DFT results

At the DFT (PBE) level, Ti$_{3}$NiSi$_{4}$ (Pmc2$_{1}$, no. 26) (+0.5% isotropic strain within the (001) plane) shows a longest Si bond length in the first coordination shell of 2.786 Å and an out-of-plane strain normal to (001) of -0.594 %.
At the rSCAN level, Na$_{2}$TaNbO$_{6}$ (R3, no. 146) (+1% isotropic strain within the (0001) plane) shows a calculated band-gap energy of 3.05 eV.
According to DFT (PBE), Mn$_{3}$Co$_{9}$Si (P6$_{3}$/mmc, no. 194) has an a-axis length of 7.023 Å and a lattice parameter c of 6.996 Å.
According to LAK, GaAlNP (Pmm2) (-0.75% uniaxial strain along [100]) has a calculated band-gap energy of 0.18 eV.
At the rev-vdW-DF2 level, B$_{6}$N$_{5}$As (R32, no. 155) (under an applied pressure of 4.5 GPa) shows a calculated band-gap energy of 1.56 eV.
At the PBE0 level, Ga3AsSb2 (Imm2) (+3.6% shear strain between [010] and [001]) shows a calculated lowest direct band-gap energy E$_{dir}$ of 1.255 eV.
According to DFT (PBE), a two-dimensional crystal of germanium(II) selenide (remark: doubtful) has an average electron effective mass of 0.20 m₀.
According to PET-OMAD-S (machine-learned potential), Sc4InN5 (R-3m) has a lowest optical-branch frequency at the BZ center (negative for an imaginary mode) of 99.58 cm^-1.
At the MACE-MPA-0 (machine-learned potential) level, EuRh$_{2}$As$_{2}$ (I4/mmm, no. 139) shows a heat of formation of -0.84 eV atom⁻¹.
At the DFT (PBE) level, K$_{4}$Ni$_{7}$In$_{2}$ (R-3m, no. 166) shows a largest local magnetic moment (spin contribution) of 0.710 Bohr magnetons.
At the DFT (PBEsol) level, CsCl-type ScAg shows a mean atomic volume of 19.4 Å^3/atom. In the lab, it shows a volume of 19.86 Å³/atom (diffraction).
At the PBE+D3 level, Cd3ZnS4 (P-43m) (+1% biaxial strain in the (001) plane) shows a lowest optical-branch frequency at the BZ center (negative for an imaginary mode) of 50.83 cm^-1.
According to PBE+U, GdW$_{2}$BSi (Cmcm, no. 63) has a net magnetic moment μ of 0.00 μ_B/atom.
According to AM05, Zn$_{4}$S$_{3}$Te (Cm, no. 8) has a calculated band-gap energy of 0.96 eV.
At the HSE06 hybrid DFT level, CrTi3HfN5 (I4mm) shows a net magnetic moment μ of 0.21 μ_B/atom.
According to DFT (PBEsol), HfZrO4 (Cmmm) has a mean atomic volume of 12.5 Å^3/atom.
According to rev-vdW-DF2, SnGeSb4Te8 (C2/m) has a smallest first-neighbour distance of antimony of 3.016 Å and a longest Sb bond length in the first coordination shell of 3.239 Å.
At the rev-vdW-DF2 level, beta-tin difluoride (P2$_{1}$2$_{1}$2$_{1}$, no. 19) shows a longest Sn bond length in the first coordination shell of 2.375 Å.
According to r2SCAN+D3(BJ), CaSrSn$_{2}$O$_{6}$ (Fm-3m, no. 225) has an average electron effective mass of 0.24 m₀.
At the MACE-MPA-0 (machine-learned potential) level, YAlO3 (R32) shows a mean atomic volume of 11.6 Å^3/atom. As measured, YAlO3 (P63/mmc) has a volume of 12.34 Å³/atom (diffraction).
According to r2SCAN meta-GGA, SnGeO$_{2}$ (Cmc2$_{1}$, no. 36) has an average electron effective mass of 0.44 m₀.
At the LDA (VWN) level, KAgBr$_{3}$ (R3c, no. 161) shows an average DOS within approximately ±0.2 eV of the Fermi level of 0.331 states/eV per atom.
According to MACE-MPA-0 (machine-learned potential), AlGa₂InSe₆ (Cm) (remark: without LO-TO splitting) has an ω$_{max}$(Γ) of 261 cm^-1.
According to DFT-LDA, NiZnSn$_{2}$ (P-3m1, no. 164) (-1% isotropic strain within the (0001) plane) has an electronic density of states at the Fermi level N(E$_{F}$) of 0.369 states/eV per atom, a ⟨v$_{F}$⟩ of 9.251 10⁵ m/s, an elastic strain energy of 2.636 meV atom⁻¹ and a ⟨σ$_{∥}$⟩ (tension positive) of -2.291 GPa.